Simulation summary

Within GGA-PBEsol, Na3NO3Se (space group R3c) (remark: doubtful) is found to have a lattice parameter c of 11.62 Å.
FeCo4Pt6Mn (space group Pmm2) was studied in HSEsol, where its magnetic moment per atom equals 1.51 μB/atom.
orthorhombic perovskite calcium zirconium trioxide (ε_biax = +0.8% in the (010) plane) was studied in SevenNet-l3i5+D3(BJ) (machine-learned potential), where its volume per atom equals 13.2 Å³ per atom. When unstrained CaZrO3 (Pnma) is measured, the volume is 12.87 Å³/atom (diffraction).
Within r²SCAN, Co2Nb3Rh (space group Cm) (at a pressure of 12 GPa) is found to have a DOS within ~0.4 eV of E_F of 0.964 states/eV per atom.
Within r²SCAN, SnTi2V (space group P42/mmc) is found to have a DOS within ~0.4 eV of E_F of 0.952 states/eV per atom and a largest atomic spin magnetic moment of 2.048 Bohr magnetons.
AgPdS4V2 (space group P312) was studied in PET-MAD-S 1.6 (machine-learned potential), where its bulk elastic modulus equals 102 GPa.
Within r²SCAN, O11Sb4Ta2 (space group P-1) (ε_biax = -1.5% in the (001) plane) is found to have a hole conductivity effective mass (directional harmonic mean) of 2.517 m_0, a strain-induced change in total energy of 4.069 meV/atom and a direction-averaged in-plane stress σ_ip (positive for tension) of -2.744 GPa.
Within MACE-MPA-0 (machine-learned potential), Mo5V (space group C2/m) is found to have a volume per atom of 15.4 Å³ per atom.
Within HSE, Co6CdHg2Si3 (space group Cmmm) (remark: doubtful: it includes the strain energy of another functional's geometry) is found to have an E_f of 0.12 eV per atom.
Ni7Zn3 (space group C2/m) was studied in r²SCAN, where its DOS within ~0.2 eV of E_F equals 0.676 states/eV per atom, its spin polarization around the Fermi energy equals -47.38 % and its largest atomic spin magnetic moment equals 0.485 Bohr magnetons.
Within SevenNet-0 (machine-learned potential), As2Ga3In2P3 (space group Imm2) is found to have an E_f of -0.31 eV per atom.
Within HSE06+BSE, Pb2LaTaO6 (space group R-3) is found to have a BSE refractive index at 589 nm of 2.576.
Within vdW-DF-C09, I6LaNaTl2 (space group R3) (remark: doubtful: it relaxed to a cell whose proportions differ from the given one's by over 8%) is found to have an average electron effective mass of 2.05 m_0.
CoInNiSb (space group Pmn21) was studied in r²SCAN (remark: doubtful: it includes the strain energy of another functional's geometry), where its E_f equals 0.01 eV per atom.
Within SevenNet-l3i5 (machine-learned potential), SrIrRhO6 (space group P-31m) is found to have an E_f of -1.23 eV per atom.
CdCsF6NiRb (space group F-43m) (antiferromagnetic order between adjacent (001) planes) was studied in MS0, where its magnetic moment per atom equals 0.00 μB/atom.
Within RPA@r2SCAN, LiPt (space group Pmmn) (remark: doubtful: it includes the strain energy of another functional's geometry) is found to have an E_f of -0.38 eV per atom.
CuPbSc (space group P-62m) (ε_biax = +1.6% in the (10-10) plane) was studied in r²SCAN, where its calculated energy gap equals 0.00 eV.
Hf2P2PdRu (space group Fdd2) was studied in GGA-PBEsol, where its calculated energy gap equals 0.78 eV.
Within r2SCAN+D3(BJ), C20H10N2 (space group P-1) (at a pressure of 6 GPa) (remark: doubtful) is found to have a hole conductivity effective mass (directional harmonic mean) of 2.033 m_0.
Within r2SCAN+D3(BJ)-ATM, S8SnTa2Ti (space group P2/m) is found to have an E_f of -1.13 eV per atom.
Within r²SCAN, CrFePt6 (space group P4/mmm) is found to have a magnetic moment per atom of 1.01 μB/atom.
Within r²SCAN, GaO3Sc (space group R3m) is found to have a unit-cell edge length a of 3.306 Å, a lattice parameter c of 18.46 Å, a density of 4.638 g/cm^3 and an average nearest-neighbor distance of 2.030 Å.
Within revTPSS, CNTaW (space group P3m1) is found to have a DOS within ~0.2 eV of E_F of 0.383 states/eV per atom.
Within r²SCAN, K2NiF4-type dicalcium germanate (ε_biax = +1.5% in the (100) plane) is found to have a strong-absorption onset (α = 10 μm⁻¹) of 5.127 eV, a reflectivity at 589 nm of 10.36 %, an index of refraction at 589 nm of 1.949, an Im(ñ) at 589 nm of 0.000, an index of refraction at 193 nm of 2.550 and an Im(ñ) at 193 nm of 0.440.
Within GGA-PBEsol, USn (space group Pm-3m) is found to have a calculated energy gap of 0.00 eV.
AgBa4CuSi6 (space group Fmm2) was studied in HSE, where its volume per atom equals 26.0 Å³ per atom.
Within GGA-PBEsol, ZnCdHg4S2Se4 (space group Cm) (+4.5% biaxial strain in the (100) plane) is found to have a volume per atom of 27.5 Å³ per atom.
ordered Tl2Se2.5Te0.5 (space group I4/m) (at a pressure of 2 GPa) was studied in GGA-PBEsol, where its DOS within ~0.2 eV of E_F equals 0.526 states/eV per atom.
Li2InGaSSe3 (space group P1) was studied in HSE, where its calculated energy gap equals 3.03 eV.
Cu3FeNi3 (space group R3m) was studied in EAM (force field), where its volume per atom equals 11.4 Å³ per atom.
ZrV2N (space group Cmmm) (at 15 GPa) was studied in r²SCAN, where its first-shell Zr bond distance (max.) equals 2.242 Å and its ΔV/V_0 equals -6.814 %.